DFT results

Within PET-OMat-S (machine-learned potential), hexagonal tungsten mononitride [P6_3mc, No. 186] (-1% uniaxial strain parallel to [0001]) is found to have a cell volume per atom of 10 Å^3/atom. Experiment gives unstrained WN (P-6m2) a volume of 10.23 Å³/atom (diffraction).
Mo [Im-3m] (+2.4% uniaxial strain along [111]) was studied in SCAN, where its cell volume per atom equals 16 Å^3/atom. As measured, unstrained Mo (Im-3m) has a volume of 15.58 Å³/atom (diffraction).
Within DFT-PBE, monoclinic Nb5O12 [C2, No. 5] (+1.6% biaxial strain parallel to (100)) is found to have a cell volume per atom of 17 Å^3/atom.
Within PET-OMat-S (machine-learned potential), tetragonal ThCu2Ge2 [I4/mmm, No. 139] is found to have an E_f of -0.5 eV atom⁻¹.
rock-salt potassium bromide (external pressure of 3 GPa) was studied in rSCAN, where its electron band mass equals 0.36 m_e. Experimentally, KBr (Fm-3m) at ambient pressure has an electron mass of 0.7 m_e (polaron, cyclotron resonance).
Within DFT (r2SCAN), rhombohedral NaYAsBr [R3m, No. 160] is found to have a theoretical bandgap of 2.5 eV.
Cs2CdSe2O6 [R-3m] (-0.75% biaxial strain in the (10-10) plane) was studied in DFT-PBE (remark: doubtful), where its harmonic average of the effective mass of holes over crystal directions equals 2.333 m_e.
Within PW91, zinc-blende SiGe [F-43m, No. 216] is found to have an E_f of 0.0 eV atom⁻¹.
Within DFT-PBE, antiperovskite Sc3InN [Pm-3m, No. 221] (-0.5% biaxial strain parallel to (001)) is found to have a cell volume per atom of 18 Å^3/atom. In experiments on unstrained Sc3InN (Pm-3m), the volume is 17.60 Å³/atom (diffraction).
anatase hafnia (external pressure of 9 GPa) was studied in DFT (LDA), where its electron band mass equals 0.55 m_e.
trigonal Cd2Ga2O5 [P-3m1, No. 164] was studied in rev-vdW-DF2, where its harmonic average of the effective mass of holes over crystal directions equals 1.826 m_e.
Within HSE06@PBE, trigonal Na6S5O [P31m, No. 157] is found to have a theoretical bandgap of 2.1 eV.
rock-salt chromium nitride [Fm-3m, No. 225] was studied in DFT-PBEsol (remark: not the ground state; without LO-TO splitting), where its highest-frequency Γ mode without LO–TO splitting equals 287 1/cm. In experiments on CrN (Fm-3m), the highest zone-centre phonon is 403 cm⁻¹ (film, 300 K, far-infrared ellipsometry).
Within DFT-PBEsol, orthorhombic Sb2V2P3Cl3 [Pmm2, No. 25] (external pressure of 0.5 GPa) is found to have a cell volume per atom of 21 Å^3/atom.
Sb2Se2Te [R3m] was studied in rev-vdW-DF2, where its E_f equals -0.2 eV atom⁻¹.
Within DFT-PBE, hexagonal Mg2LaTe3F [P-6m2, No. 187] is found to have a theoretical bandgap of 1.5 eV.